| Crystal | Space group | System | lab value | Method | Result |
|---|---|---|---|---|---|
| NbTa₂HfN₄ | P6̄m2 | titanium dopant on a hafnium site (TiHf), 1 of 4 replaced | - | PBEsol | lattice parameter along the a axis 2.974 angstrom; c-axis lattice parameter 10.99 angstrom; mean distance between the dopant and its 6 nearest neighbours 2.199 angstrom; volume change per atom -1.055 % |
| K₂S₃ (potassium trisulfide) | Cmc2₁ | - | a = 7.309, b = 9.914, c = 7.473 Å (diffraction, on the paper's own axes), density = 2.102 g/cm³ | PBEsol | lattice parameter along the a axis 7.164 angstrom; lattice parameter b 10.00 angstrom; c-axis lattice parameter 7.285 angstrom; theoretical density 2.219 g/cm³; average nearest-neighbor distance 2.507 angstrom; average S nearest-neighbor distance 2.098 angstrom |
| In2Ga3AlSb6 | P3m1 | - | - | r²SCAN | lattice parameter along the a axis 4.441 angstrom; c-axis lattice parameter 21.80 angstrom |
| ordered AlTe₀.₂₅Se₀.₅S₀.₂₅ | P3m1 | - | - | PBE+D3(BJ) | lattice parameter along the a axis 3.770 angstrom; c-axis lattice parameter 16.35 angstrom |
| ordered Ga₁.₅Al₀.₅AsBi | Pm | silicon dopant on a gallium site (SiGa) (site 3 of 3), with 8.33% silicon | - | PBE | lattice parameter along the a axis 7.456 angstrom; lattice parameter b 4.319 angstrom; c-axis lattice parameter 7.487 angstrom; mean distance between the dopant and its 4 nearest neighbours 2.593 angstrom; volume change per atom 0.268 % |
| Ag₄SrAsSb | R3m | - | - | r²SCAN | lattice parameter along the a axis 4.662 angstrom; c-axis lattice parameter 24.89 angstrom |
| rutile iridium dioxide | - | hydrogen dopant on an oxygen site (HO), 1 of 16 replaced | - | r²SCAN | lattice parameter along the a axis 4.507 angstrom; c-axis lattice parameter 3.151 angstrom; mean distance between the dopant and its 3 nearest neighbours 1.915 angstrom; volume change per atom -0.896 % |
| AlN (aluminum nitride) | - | arsenic dopant on a nitrogen site (AsN), 1 of 18 replaced | - | PBEsol | lattice parameter along the a axis 3.162 angstrom; c-axis lattice parameter 5.073 angstrom; mean distance between the dopant and its 4 nearest neighbours 2.259 angstrom; volume change per atom 4.774 % |
| WGeSi | I4mm | tin dopant on a germanium site (SnGe), 1 of 9 replaced | - | PBEsol | lattice parameter along the a axis 3.270 angstrom; c-axis lattice parameter 8.067 angstrom; mean distance between the dopant and its 10 nearest neighbours 2.730 angstrom; volume change per atom 1.786 % |
| α-lithium hexahydroaluminate | - | germanium dopant on an aluminum site (GeAl) (site 2 of 2), 1 of 4 replaced | - | r²SCAN | lattice parameter along the a axis 8.011 angstrom; c-axis lattice parameter 9.497 angstrom; mean distance between the dopant and its 6 nearest neighbours 1.781 angstrom; volume change per atom 2.614 % |
| NbSrO₃ | C2/m | - | - | LDA | lattice parameter along the a axis 7.907 angstrom; lattice parameter b 7.911 angstrom; c-axis lattice parameter 4.015 angstrom |
| ReBaO₃ | Pm3̄m | phosphorus dopant on an oxygen site (PO), 1 of 24 replaced | - | r²SCAN | lattice parameter along the a axis 4.071 angstrom; mean distance between the dopant and its 2 nearest neighbours 2.105 angstrom; volume change per atom 2.824 % |
| ordered Sc₀.₄In₀.₂Al₀.₄N | R3̄m | - | - | PBEsol | lattice parameter along the a axis 3.087 angstrom; c-axis lattice parameter 37.50 angstrom |
| ordered Zr₀.₅Ti₀.₅Si₂ | F222 | tantalum dopant on a zirconium site (TaZr), 1 of 6 replaced | - | PBE | lattice parameter along the a axis 4.945 angstrom; lattice parameter b 8.475 angstrom; c-axis lattice parameter 8.763 angstrom; mean distance between the dopant and its 10 nearest neighbours 2.725 angstrom; volume change per atom -1.230 % |
| PbTaS₂ | P6₃/mmc | bismuth dopant on a lead site (BiPb), 1 of 8 replaced | - | PBEsol | lattice parameter along the a axis 3.325 angstrom; c-axis lattice parameter 17.77 angstrom; mean distance between the dopant and its 2 nearest neighbours 2.877 angstrom; volume change per atom -0.166 % |
| LaB₂C₂ | P4/mbm | phosphorus dopant on a carbon site (PC), with 12.5% phosphorus | - | PBEsol | lattice parameter along the a axis 5.506 angstrom; c-axis lattice parameter 3.940 angstrom; mean distance between the dopant and its 3 nearest neighbours 1.862 angstrom; volume change per atom 5.408 % |
| delta-WN | P-6m2 | Mo substituting for W, 12.5% Mo | - | PBEsol | lattice parameter along the a axis 2.843 angstrom; c-axis lattice parameter 2.873 angstrom; mean distance between the dopant and its 6 nearest neighbours 2.198 angstrom; volume change per atom -0.207 % |
| Se₂S₇ | P1 | arsenic dopant on a selenium site (AsSe) (site 2 of 2), with 12.5% arsenic | - | PBE+D3(BJ) | lattice parameter along the a axis 6.216 angstrom; lattice parameter b 6.247 angstrom; c-axis lattice parameter 6.261 angstrom; mean distance between the dopant and its 2 nearest neighbours 2.286 angstrom; volume change per atom -0.045 % |
| NbHfSe₄ | P2/m | - | - | PBE+D3(BJ) | lattice parameter along the a axis 6.049 angstrom; lattice parameter b 3.552 angstrom; c-axis lattice parameter 6.180 angstrom; theoretical density 7.343 g/cm³; average nearest-neighbor distance 2.616 angstrom; angle β between the conventional lattice vectors a and c 90.02 ° |
| NiCoFe₂ | Pmm2 | platinum dopant on a nickel site (PtNi) (next to 3 Co, 8 Fe and 1 Ni), 1 of 6 replaced | - | PBEsol | lattice parameter along the a axis 3.476 angstrom; lattice parameter b 5.027 angstrom; c-axis lattice parameter 7.574 angstrom; mean distance between the dopant and its 12 nearest neighbours 2.549 angstrom; volume change per atom 2.326 % |
| Zr₈Hf₆ON₁₃ | P1̄ | - | - | r²SCAN | lattice parameter along the a axis 6.431 angstrom; lattice parameter b 7.210 angstrom; c-axis lattice parameter 8.553 angstrom |
| Zn₂MgO₃ | P3m1 | - | - | PBE | lattice parameter along the a axis 3.295 angstrom; c-axis lattice parameter 15.73 angstrom |
| Al3Sb2As | P3m1 | Sn substituting for Al (next to 1 As and 3 Sb), 1 in 12 | - | PBE | lattice parameter along the a axis 4.321 angstrom; c-axis lattice parameter 10.54 angstrom; mean distance between the dopant and its 4 nearest neighbours 2.787 angstrom; volume change per atom 2.009 % |
| ordered ZnGa₀.₅Al₁.₅O₄ | R3̄m | - | - | PBE | lattice parameter along the a axis 5.810 angstrom; c-axis lattice parameter 14.41 angstrom; theoretical density 4.843 g/cm³; average nearest-neighbor distance 1.948 angstrom; Al–neighbour distance averaged over the 6 closest atoms 1.939 angstrom |